First-principles data

| Formula | Symmetry | expt. | Method | Volume [Å³ per atom] |
|---|---|---|---|---|
| Nb3PtTa2 | Cmmm | - | DFT (PBEsol) | 17.0 |
| CaGa3InTi2 | Fmm2 | - | DFT (r2SCAN) | 18.8 |
| CaCs2S2Se2Zn2 | C2/m | - | WC | 27.1 |
| AuBa3 | R-3m | - | DFT (PBEsol) | 50.5 |
| CoNbRhV5 | Pmm2 | - | PET-OMat-S (machine-learned potential) | 13.8 |
| In2O3 | Pbcn | In2O3 (R-3c): volume = 12.61 Å³/atom (diffraction) | DFT (PBEsol) | 12.4 |
| Al2CoIr2Pt | I4/mmm | - | PET-OMat-S (machine-learned potential) | 13.8 |
| Bi2PTi6 | P-62m | - | DFT (r2SCAN) | 18.2 |
| As4Ga5InP2 | Pm | - | DFT (r2SCAN) | 22.8 |
| YCu2Al2 | Fmmm | - | DFT (PBEsol) | 17.1 |
| BaInPt2Sn | P21/m | - | DFT (PBEsol) | 23.8 |
| Ir3Co5 | I-4m2 | - | DFT (r2SCAN) | 12.5 |